| formula | space group | system | theory | remark | result | experiment |
|---|---|---|---|---|---|---|
| orthorhombic Mg<sub>7</sub>CaTe<sub>16</sub>O<sub>40</sub> | P222, #16 | - | DD-r2SCANH with spin-orbit coupling | - | DD-r²SCANH E<sub>g</sub>(min. direct) − E<sub>g</sub>(fundamental) 0.00 eV | - |
| cubic yttrium oxyfluoride | F-43m, #216 | - | DFT-r2SCAN | - | magnetic moment 0.00 μ_B/atom | - |
| CoGeF6 | R-3 | - | r2SCAN+U | - | calculated density 4.29 g/cm³; energy above the convex hull of competing phases -99 meV/atom | - |
| cubic InCsF<sub>3</sub> | Fm-3m, #225 | - | r2SCAN, on the structure from r2SCAN+rVV10, of the electrons alone | - | refractive index n (r2SCAN) 1.683; r²SCAN-calculated refractive index anisotropy Δn 0.000 | - |
| cubic Os<sub>2</sub>Eu | Fd-3m, #227 | - | DFT-r2SCAN | - | calculated density 15.97 g/cm³; energy above the convex hull of competing phases 54 meV/atom; cohesive energy 6.09 eV per atom; DOS at the Fermi level 0.63 per eV per atom | - |
| orthorhombic FeTaGe | Amm2, #38 | - | DFT-r2SCAN | - | G-modulus 94 GPa; elastic modulus (E) 241 GPa | - |
| hexagonal SnCuTb | P6<sub>3</sub>mc, #186 | - | DFT-r2SCAN | - | G-modulus 58 GPa; elastic modulus (E) 142 GPa | - |
| monoclinic CdHgAsBr<sub>2</sub> | P2<sub>1</sub>/c, #14 | - | r2SCAN+rVV10 | - | calculated density 6.57 g/cm³; energy above the convex hull of competing phases 49 meV/atom; cohesive energy 2.20 eV per atom | - |
| HfMo2 | Fd-3m | - | DFT-PBE | - | ΔH<sub>f</sub> -0.16 eV per atom | formation enthalpy = -19.2 kJ/mol (powder, high-temperature direct synthesis calorimetry) |
| Na2CuAlAs2 | Ibam | - | DFT-r2SCAN | - | calculated density 4.07 g/cm³; energy above the convex hull of competing phases -19 meV/atom; cohesive energy 3.12 eV per atom | - |
| Sm4Ni3WO12 | P-1 | - | DFT-HSE06 | 4f levels left out | calculated band gap E<sub>g</sub> 3.06 eV | - |
| tetragonal Al<sub>4</sub>RhLaSi<sub>2</sub> | P4/mmm, #123 | - | DFT-PBE | - | magnetic moment 0.00 μ_B/atom | - |
| cubic InRu<sub>2</sub>Lu | Fm-3m, #225 | - | DFT-r2SCAN | - | ΔH<sub>f</sub> -0.22 eV per atom | - |
| tetragonal Pt<sub>3</sub>ErSi | P4mm, #99 | - | DFT-PBE | - | calculated density 14.54 g/cm³; energy above the convex hull of competing phases -15 meV/atom; DOS at the Fermi level 0.47 per eV per atom | - |
| TlAlO2 | Fd-3m | - | DFT-HSE06 | - | ΔH<sub>f</sub> -2.12 eV per atom | - |
| orthorhombic manganese(II) fluoride | Pbcn, #60 | transition: Néel | r2SCAN+U fit to orders, mean field | - | mean-field Néel temperature T_N from energy mapping 75 K | - |